Simulation summary

1. MoSTe, antimony replacing molybdenum (SbMo) (8-fold site) in a sheet, substitution level 1/12: HSE06 hybrid DFT (remark: doubtful) ionization energy 5.37 eV
2. In8P6AsSb in #38, neutral antisite antimony on the indium sublattice (SbIn) (next to 1 As, 2 P and 1 Sb), 32-atom supercell, referenced to the pure elements: SCAN (remark: doubtful: it includes the strain energy of another functional's geometry) defect formation energy 2.15 eV
3. MnAlGe in Pnma: DFT (PBEsol) calculated band gap 0.30 eV; vs measured: MnAlGe (P4/nmm): band gap 0 eV (metallic, no gap)
4. strontium arsenide in #71, (100) slab, 11.4 Å slab: DFT (PBEsol) calculated band gap 0.00 eV
5. ordered ZrSe0.5Te1.5, atomically thin sheet: r2SCAN meta-GGA electron affinity 5.00 eV
6. Al2GaRu3 in #65, (010) slab, 6.3 Å slab: DFT-LDA work function 5.04 eV
7. LaGa4Al in Cmcm: r2SCAN+SOC (remark: doubtful: it includes the strain energy of another functional's geometry) energy of formation -0.36 eV/atom
8. OsLaRb2O6 in #225: DFT (PBEsol) Poisson's ratio (Hill average) 0.299, longitudinal speed of sound in a polycrystal 5.452 km/s, transverse speed of sound in a polycrystal 2.917 km/s, elastic Debye temperature 389.2 K
9. rhodium, lead at a substitutional site (PbRh), substitution level 1/27: HSE06 hybrid DFT substitution energy 0.59 eV
10. MnIr3 in Pm-3m, (111) surface, 4.4 Å film: BEEF-vdW net moment 0.87 μB/atom
11. Ag6Ni3Sb2 in #12: PET-OMat-S (machine-learned potential) elastic Debye temperature 176.5 K
12. CoFe in Pm-3m, (110) surface, 4.0 Å film: r2SCAN meta-GGA work function 4.68 eV
13. InSbSe in #6, atomically thin sheet, thickness of 2 layers: HISS (remark: doubtful) ionization energy 5.29 eV
14. ZnNiTi4 in #123, (110) slab, 8.4 Å slab: PET-OMat-S (machine-learned potential) surface energy 1.81 J/m2
15. BiGd3O7 in #63, neutral oxygen vacancy (VO) (site 1 of 4), supercell of 44 atoms: HSE06 hybrid DFT calculated widest gap near the Fermi level 1.674 eV, calculated gap between filled and empty levels 1.674 eV, net spin moment of the cell 84 μB, largest spin moment on one atom 6.937 μB
16. TaNb3S8 in R-3m: rVV10 elastic constant C33 54.95 GPa, elastic constant C44 4.52 GPa, highest zone-centre vibration of the computed cell 370.8 cm⁻¹, energy of mixing from TaS2 and NbS2 in the R-3m structure -2.212 meV/atom, Poisson's ratio (Hill average) 0.309
17. ZnHg2La in #225, cadmium replacing zinc (CdZn), substitution level 1/8: PET-OMat-S (machine-learned potential) substitution energy -0.35 eV
18. AlCo3Sc2 in #166, silicon replacing aluminum (SiAl), substitution level 1/4: r2SCAN meta-GGA density of states within about 0.4 eV of the Fermi level 1.101 states/eV per atom
19. Sc4AgZnGa2 in R-3m, neutral Sc-on-Ga antisite, 32-atom cell, from the pure elements: r2SCAN+SOC (remark: doubtful: it includes the strain energy of another functional's geometry) defect formation energy 2.51 eV
20. HgCu2GeS3Te in #8, (010) slab, 4.0 Å slab: BEEF-vdW ionization energy 5.87 eV
21. TcRbCs2O4 in #121: r2SCAN meta-GGA energy of formation -1.72 eV/atom
22. Ga2ZnCoSc4 in #166, neutral antisite cobalt on the zinc sublattice (CoZn), supercell of 32 atoms: r2SCAN+rVV10 density of states within about 0.4 eV of the Fermi level 0.432 states/eV per atom, spin polarisation near the Fermi level 0.08 %, net spin moment of the cell 4.122 μB, largest spin moment on one atom 1.695 μB
23. Tl3SeF in #11, (010) slab, 4.2 Å slab: DFT (PBEsol) electron affinity 2.43 eV
24. GaAlS3 in R32, Sb substituting for S (site 1 of 2), 1 in 24: PET-OMat-S (machine-learned potential) substitution energy 2.71 eV
25. Al5Ni2Ru3 in #10, manganese replacing ruthenium (MnRu) (site 2 of 2), 16.7% Mn doping: DFT (PBEsol) lattice constant a 6.475 Å, lattice constant b 3.011 Å, lattice constant c 6.466 Å, mean distance from the doped site to its 14 nearest neighbours 2.718 Å, change in volume per atom -0.363 %
26. SnPb5S6 in #10, (110) slab, 7.2 Å slab: HSE06 hybrid DFT calculated band gap 1.55 eV
27. Pd4La2Ge3Si in #115, silver replacing palladium (AgPd) (site 1 of 3), substitution level 1/16: optB88-vdW density of states within about 0.4 eV of the Fermi level 0.501 states/eV per atom
28. rock-salt HfC in Fm-3m, Mg substituting for Hf, 1 in 16: r2SCAN meta-GGA density of states within about 0.4 eV of the Fermi level 0.229 states/eV per atom
29. AlCuV, (001) surface slab, ~8 Å thick, outermost Cu replaced by Au: rev-vdW-DF2+SOC density of states within about 0.2 eV of the Fermi level 0.700 states/eV per atom
30. VSn4S3Se7 in P3m1, In substituting for Sn (site 2 of 4), 1 in 12: HSE06+D3(BJ) density of states within about 0.4 eV of the Fermi level 0.261 states/eV per atom, spin polarisation near the Fermi level 11.25 %, largest spin moment on one atom 1.923 μB
31. Nb2Ba3O7 in #139: r2SCAN meta-GGA density of states within about 0.4 eV of the Fermi level 0.248 states/eV per atom
32. copper molybdate-III in #2, (010) slab, 4.8 Å slab: HSE06 hybrid DFT (remark: not the ground state) ionization energy 8.42 eV